{"compound": "bcc Nb", "system": "pressurized to 6 GPa", "method": "LDA (VWN)", "density of states within about 0.2 eV of the Fermi level [states/eV per atom]": 1.487, "mean Fermi velocity [10⁵ m/s]": 5.757}
{"compound": "trigonal MgCd2S3", "space_group": "P3m1, no. 156", "method": "PBEsol", "density [g/cm³]": 3.976, "mean distance to the nearest neighbour [Å]": 2.484, "lattice constant a [Å]": 4.086, "lattice constant c [Å]": 9.974, "mean distance from the Mg site to its 4 nearest neighbours [Å]": 2.462}
{"compound": "NiAs-type NiTe", "method": "PBE", "remark": "doubtful", "mean Fermi velocity [10⁵ m/s]": 4.916}
{"compound": "tetragonal ZnMgO2", "space_group": "P-4m2, no. 115", "system": "+2% biaxial strain in (100), no Poisson relaxation", "method": "PBE+rVV10L", "electron effective mass [electron masses]": 0.25}
{"compound": "α-AlH3", "experiment": "optical gap 3.72 eV (powder, UV-vis diffuse reflectance absorption edge)", "method": "GW (G0W0@PBE)", "computed band gap [eV]": 4.61}
{"compound": "LiScS2", "space_group": "R-3m", "system": "+0.75% uniaxial strain along [1-100]", "method": "PBEsol", "longitudinal speed of sound in a polycrystal [km/s]": 6.329, "transverse speed of sound in a polycrystal [km/s]": 3.773, "elastic Debye temperature [K]": 480.6}
{"compound": "rhombohedral PtCdF6", "space_group": "R-3, no. 148", "method": "PBEsol", "bulk modulus [GPa]": 30}
{"compound": "InPS4", "space_group": "I-4", "experiment": "band gap 3.44 eV", "method": "HSE06@PBE", "computed band gap [eV]": 3.35}
{"compound": "hexagonal Zn5Ca", "space_group": "P6/mmm, no. 191", "method": "PBEsol", "volume [Å³ per atom]": 16.8}
{"compound": "Y2C", "space_group": "R-3m", "system": "at 1.5 GPa", "experiment": "Y2C (R-3m) at ambient pressure: band gap 0 eV (metallic, no gap)", "method": "PBEsol", "computed band gap [eV]": 0.00}
{"compound": "cubic Ba4Se3O", "space_group": "Pm-3m, no. 221", "method": "SCAN", "hole mass (harmonic mean over directions) [m_e]": 1.260}
{"compound": "rock-salt LiCl", "space_group": "Fm-3m", "experiment": "shear modulus 19.26 GPa (rock salt, 295 K, Hill average of measured single-crystal constants, ultrasonic pulse), Young's modulus 47.97 GPa (NaCl structure, polycrystal, 298 K, Voigt-Reuss-Hill average of single-crystal constants, from single-crystal elastic constants), C11 49.4 GPa (300 K), C12 23.1 GPa (single crystal, 300 K), C44 24.9 GPa (300 K), Poisson's ratio 0.217 (rock salt, 300 K, Hill average of single-crystal constants, ultrasonic pulse)", "method": "PBEsol", "shear modulus (Hill average) [GPa]": 23.88, "Young's modulus (Hill average) [GPa]": 58.47, "elastic constant C11 [GPa]": 64.04, "elastic constant C12 [GPa]": 21.02, "elastic constant C44 [GPa]": 25.60, "Poisson's ratio (Hill average)": 0.224}
{"compound": "zincite (ZnO)", "system": "pressurized to 4 GPa", "experiment": "ZnO (wurtzite, P63mc) at ambient pressure: hole mass 0.59 m_e", "method": "PBE", "hole mass (harmonic mean over directions) [m_e]": 0.425}
{"compound": "PtAl", "space_group": "R-3m", "experiment": "PtAl (cubic chiral B20 (FeSi type), P213): resistivity 51 μΩ cm (single crystal, 300 K, electrical transport)", "method": "PBEsol", "lowest optical phonon at the zone centre (negative if imaginary) [cm⁻¹]": 165.8, "resistivity from phonons at 300 K (in the basal plane) [μΩ cm]": 6.703, "resistivity from phonons at 300 K (along c) [μΩ cm]": 3.441, "electron-phonon coupling constant λ": 0.240, "electrons' mean free path at 300 K [nm]": 22.58}
{"compound": "Cs2GeF6", "space_group": "Fm-3m", "method": "PBEsol", "Poisson's ratio (Hill average)": 0.327, "longitudinal speed of sound in a polycrystal [km/s]": 2.485, "transverse speed of sound in a polycrystal [km/s]": 1.260, "elastic Debye temperature [K]": 155.3}
{"compound": "cubic Sr4Te3O", "space_group": "Pm-3m, no. 221", "method": "PBE", "formation energy [eV per atom]": -1.64}